Computed values

Formula  Symmetry  System  Method  Remark  Result  experiment
Mg<sub>5</sub>Au  P-62m  -  PET-OMat-S (machine-learned potential)  -  elastic constant C44 27.78 GPa; Poisson's ratio (Hill average) 0.268; longitudinal speed of sound in a polycrystal 4.325 km/s; transverse speed of sound in a polycrystal 2.434 km/s; elastic Debye temperature 296.0 K  -
half-Heusler CoTiAs  F-43m  under an applied pressure of 12 GPa  LDA  -  volume 13.1 Å³ per atom  -
CaPdBr5  C2/c  -  r2SCAN  -  formation energy -1.29 eV per atom  -
LuAl2Si2  P-3m1  +1.6% biaxial strain in the (0001) plane, other dimensions held  HSE06  without LO-TO splitting  highest zone-center phonon 370 cm⁻¹  -
Al<sub>2</sub>NiMo  P4/mmm  -  SevenNet-l3i5 (machine-learned potential)  doubtful: it relaxed to a cell whose proportions differ from the given one's by over 8%  volume 13.8 Å³ per atom  -
AlGa<sub>3</sub>Sb<sub>2</sub>As<sub>2</sub>  Pmm2  -  PBEsol  -  elastic Debye temperature 287.6 K  -
AsPO2F2  P1  -  rVV10  -  highest zone-centre vibration of the computed cell 831.0 cm⁻¹  -
ZnHfN2  I41/amd  -  PBEsol  -  volume 11.2 Å³ per atom  -
Hg<sub>5</sub>MgS<sub>2</sub>Te<sub>4</sub>  P3m1  -  HSE06  -  theoretical band gap 0.00 eV  -
Sr2AgCuAs2  P-6m2  -  r2SCAN  -  formation energy -0.91 eV per atom  -
Cs3SeO4F  P-43m  -  PBEsol  -  theoretical band gap 3.98 eV  -
SnAu<sub>2</sub>Ba  R-3m  -  PBEsol  -  elastic constant C13 37.63 GPa; elastic constant C33 62.06 GPa; elastic constant C44 17.76 GPa; Drude plasma energy (mean over directions) 4.971 eV; Drude plasma energy (in the basal plane) 5.948 eV; resistivity times mean free path, ρλ (mean over directions) 16.53 10⁻¹⁶ Ω m²  -
CuAg  Pm-3m  in the PdCu lattice  mTASK  -  density of states within about 0.2 eV of the Fermi level 0.240 states/eV per atom; mean Fermi velocity 14.74 10⁵ m/s  -
Ga<sub>5</sub>PAs<sub>4</sub>  I-4m2  -  PBEsol  doubtful  static dielectric constant 15.2  -
MgGeSb<sub>2</sub>O<sub>8</sub>  C2/m  -  r2SCAN  -  electron effective mass 0.33 electron masses  -
PtCdH<sub>6</sub>  R-3  -  HSE06  -  formation energy 0.03 eV per atom  -
TaZrLuO<sub>6</sub>  P4<sub>2</sub>nm  -  r2SCAN  -  hole mass (harmonic mean over directions) 2.792 m_e  -
scheelite-type ScVO4  I41/a  -  HSEsol  -  volume 10.1 Å³ per atom  ScVO4 (I41/amd): volume 11.72 Å³/atom (diffraction)
Bi<sub>2</sub>S<sub>3</sub>  R-3m  -  AFQMC  -  cohesive energy 3.263 eV/atom  Bi2S3 (Pnma): cohesive energy 1393.7 kJ/mol (298.15 K, enthalpy of atomisation at 298 K)
VNb<sub>6</sub>  C2/m  -  r2SCAN+rVV10  -  density of states within about 0.2 eV of the Fermi level 1.490 states/eV per atom  -
InAu<sub>2</sub>CaS<sub>4</sub>  I-42m  -  HSE06  -  theoretical band gap 0.00 eV  -
NaSrAlH6  F-43m  -  LDA  -  theoretical smallest direct gap 2.195 eV  -
AlRhIrTa  I-4m2  -  r2SCAN+SOC  -  density of states within about 0.2 eV of the Fermi level 0.248 states/eV per atom; mean Fermi velocity 3.849 10⁵ m/s  -
Mo<sub>2</sub>W<sub>2</sub>Te<sub>5</sub>SSe<sub>2</sub>  Pm  -  r2SCAN+rVV10  -  mean distance from S to its 3 nearest neighbours 2.422 Å; mean distance from Te to its 3 nearest neighbours 2.716 Å  -
ZnGeO<sub>3</sub>  R-3c  -  HSE06@PBE  -  theoretical smallest direct gap 3.425 eV  -
ZnMgI<sub>2</sub>  P6<sub>3</sub>/mmc  -  vdW-DF3-opt2  without LO-TO splitting  highest zone-center phonon 285 cm⁻¹  -
Ga<sub>3</sub>N<sub>2</sub>Sb  Cm  -  r2SCAN  -  lowest optical phonon at the zone centre (negative if imaginary) 60.73 cm⁻¹  -
Au<sub>3</sub>Rb<sub>2</sub>KCs<sub>3</sub>F<sub>3</sub>  Cm  -  r2SCAN  -  lowest optical phonon at the zone centre (negative if imaginary) 25.31 cm⁻¹; mean electronic relative permittivity 3.936; long-wavelength refractive index (mean over directions) 1.984  -
CdSnSeO6  P312  -  MACE-MPA-0 (machine-learned potential)  -  elastic constant C44 27.06 GPa; Poisson's ratio (Hill average) 0.329; longitudinal speed of sound in a polycrystal 5.261 km/s; transverse speed of sound in a polycrystal 2.654 km/s; elastic Debye temperature 379.9 K  -
BaSeO<sub>3</sub>  P2<sub>1</sub>/m  -  LDA  -  theoretical band gap 3.81 eV  -
IrW  I4<sub>1</sub>/amd  -  PBEsol  -  formation energy -0.16 eV per atom  -
Ga<sub>3</sub>InSb<sub>4</sub>  P-43m  -  SG4  -  Vickers hardness (empirical estimate) 3.744 GPa; longitudinal speed of sound in a polycrystal 3.822 km/s; transverse speed of sound in a polycrystal 2.099 km/s; elastic Debye temperature 224.4 K  -